We ran PET-OMAD-S (machine-learned potential) on rhombohedral Al4 As4 In1 Sb1 in R3m (remark: without LO-TO splitting) and found that its ω_max(Γ) is 363 cm-1.

When tetragonal Bi1 I2 O2 Y1 in P4mm (+2% biaxial strain in the (001) plane) is calculated with rVV10 (remark: without LO-TO splitting), the ω_max(Γ) is 427 cm-1.

We ran MACE-MPA-0 (machine-learned potential) on Cu2CdSnSeTe3 in Cm (-1.5% uniaxial strain along [010]) (remark: without LO-TO splitting) and found that its ω_max(Γ) is 186 cm-1.

When WNi6Zn in P4/mmm (+2% biaxial strain in the (001) plane, other dimensions held) is calculated with hybrid DFT (HSE06) (remark: without LO-TO splitting), the ω_max(Γ) is 263 cm-1.

We ran DFT-PBEsol on rhombohedral Bi1 Ga1 O3 in R3c (remark: without LO-TO splitting) and found that its ω_max(Γ) is 659 cm-1.

We ran PET-MAD-S 1.6 (machine-learned potential) on rhombohedral Bi3 Ga4 In1 P2 in R3m (remark: without LO-TO splitting) and found that its ω_max(Γ) is 339 cm-1.

When cubic cobalt distannide (CoSn₂) in Fm3̄m (-1% biaxial strain in the (001) plane) is calculated with DFT-PBEsol (remark: without LO-TO splitting), the ω_max(Γ) is 191 cm-1.

We ran DFT (r2SCAN) on CsLi2RhCl6 in R-3 (remark: without LO-TO splitting) and found that its ω_max(Γ) is 343 cm-1.

When orthorhombic Ca2 Cu1 Ir1 N2 in Pmmm is calculated with DFT-PBEsol (remark: without LO-TO splitting), the ω_max(Γ) is 949 cm-1.

We ran EAM (force field) on cubic Fe4 Mg1 Zr1 in F4̄3m (remark: without LO-TO splitting) and found that its ω_max(Γ) is 376 cm-1.

When rhombohedral In5 N4 P1 in R3m (at 20 GPa) is calculated with DFT (r2SCAN) (remark: without LO-TO splitting), the ω_max(Γ) is 660 cm-1.

We ran SevenNet-0 (machine-learned potential) on trigonal C4 Ge2 Si5 Sn1 in P3m1 (remark: without LO-TO splitting) and found that its ω_max(Γ) is 821 cm-1.

When hexagonal Ga1 Ni1 Ti1 in P6̄2m (+1% biaxial strain in the (10-10) plane, other dimensions held) is calculated with MACE-MPA-0 (machine-learned potential) (remark: without LO-TO splitting), the ω_max(Γ) is 232 cm-1.

When rhombohedral Al3 Hf2 Ru1 in R3̄m is calculated with DFT-PBEsol (remark: without LO-TO splitting), the ω_max(Γ) is 485 cm-1.

When α-Bi₂SeO₅ (+1.6% biaxial strain in the (100) plane) is calculated with r²SCAN+D3(BJ) (remark: without LO-TO splitting), the ω_max(Γ) is 816 cm-1.

When stannite CuMn₂InSe₄ (-1.5% biaxial strain in the (001) plane) is calculated with DFT-PBEsol (remark: without LO-TO splitting), the ω_max(Γ) is 240 cm-1.

When unstrained BAs (zinc blende, F-43m) is measured, the highest zone-centre phonon is 698 cm⁻¹ (single crystal, 294 K, Raman spectroscopy). We ran PET-OMat-S (machine-learned potential) on cubic BAs in F-43m (-0.8% uniaxial strain along [110]) (remark: without LO-TO splitting) and found that its ω_max(Γ) is 693 cm-1.

When unstrained SnO2 (rutile, P42/mnm) is measured, the highest zone-centre phonon is 779.2 cm⁻¹ (powder, Raman). We ran DFT-PBEsol on SnO2 in Pbca (+0.5% biaxial strain in the (001) plane) (remark: without LO-TO splitting) and found that its ω_max(Γ) is 699 cm-1.

We ran DFT-PBEsol on monoclinic Nb5 Pt1 in C2/m (remark: without LO-TO splitting) and found that its ω_max(Γ) is 243 cm-1.

When tetragonal Cs1 K1 Na2 Se2 in P4mm is calculated with DFT-PBEsol (remark: doubtful: two programs disagree under PBEsol; without LO-TO splitting), the ω_max(Γ) is 208 cm-1.

When orthorhombic Ag3 Au5 in Amm2 is calculated with MACE-MPA-0 (machine-learned potential) (remark: without LO-TO splitting), the ω_max(Γ) is 140 cm-1.

When Ca2PtAuP2 in P-6m2 (+3% biaxial strain in the (001) plane) is calculated with hybrid DFT (HSE06) (remark: without LO-TO splitting), the ω_max(Γ) is 302 cm-1.

We ran PET-OMat-S (machine-learned potential) on monoclinic bismuth dioxide (BiO₂) in C2/c (remark: without LO-TO splitting) and found that its ω_max(Γ) is 624 cm-1.

We ran SevenNet-l3i5+D3(BJ) (machine-learned potential) on GaAsSiTe in P3m1 (remark: without LO-TO splitting) and found that its ω_max(Γ) is 373 cm-1.